anisotropic Eliashberg theory in PBEsol predicts that Nb2C (space group P-3m1) has a T_c obtained by solving the anisotropic Eliashberg equations of 0.4 K. anisotropic Eliashberg theory in PBEsol predicts that tetragonal NbNi5Cu2 (space group #139) has a T_c obtained by solving the anisotropic Eliashberg equations of 0.0 K. anisotropic Eliashberg theory in PBEsol predicts that AlB2-type ScB2 (space group #191) has a T_c obtained by solving the anisotropic Eliashberg equations of 0.0 K. anisotropic Eliashberg theory in PBEsol gives orthorhombic ZrGe2 (space group #63) a T_c obtained by solving the anisotropic Eliashberg equations of 0.0 K. Experimentally, it has a superconducting temperature of 0.3 K (oC12 (ZrSi2)). anisotropic Eliashberg theory in PBEsol gives cubic LiNiBe4 (space group #216) a T_c obtained by solving the anisotropic Eliashberg equations of 3.0 K. anisotropic Eliashberg theory in PBEsol gives hexagonal YAgSi (space group #189) a T_c obtained by solving the anisotropic Eliashberg equations of 0.0 K. anisotropic Eliashberg theory in PBEsol predicts that YPt2In (space group P63/mmc) has a T_c obtained by solving the anisotropic Eliashberg equations of 0.3 K. anisotropic Eliashberg theory in PBEsol predicts that rhombohedral In3SiO6 (space group #148) has a T_c obtained by solving the anisotropic Eliashberg equations of 2.5 K. anisotropic Eliashberg theory in PBEsol gives hexagonal LaHg2 (space group #191) a T_c obtained by solving the anisotropic Eliashberg equations of 2.4 K. anisotropic Eliashberg theory in PBEsol gives hexagonal Hf2GaC (space group #194) a T_c obtained by solving the anisotropic Eliashberg equations of 0.0 K. anisotropic Eliashberg theory in PBEsol gives hexagonal NbSi2 a T_c obtained by solving the anisotropic Eliashberg equations of 0.2 K. Experiment gives NbSi2 (P6222) a superconducting temperature of 0.13 K. anisotropic Eliashberg theory in PBEsol predicts that tetragonal Zr6PdZn (space group #139) has a T_c obtained by solving the anisotropic Eliashberg equations of 0.6 K. anisotropic Eliashberg theory in PBEsol predicts that Ca2GaSi3 (space group Imm2) has a T_c obtained by solving the anisotropic Eliashberg equations of 1.9 K. anisotropic Eliashberg theory in PBEsol predicts that hexagonal Sc2Ru12P7 (space group #174) has a T_c obtained by solving the anisotropic Eliashberg equations of 0.7 K. anisotropic Eliashberg theory in PBEsol gives monoclinic Sc8C2N3 (space group #12) a T_c obtained by solving the anisotropic Eliashberg equations of 0.0 K. anisotropic Eliashberg theory in PBEsol gives hexagonal V2RuN (space group #194) a T_c obtained by solving the anisotropic Eliashberg equations of 1.1 K.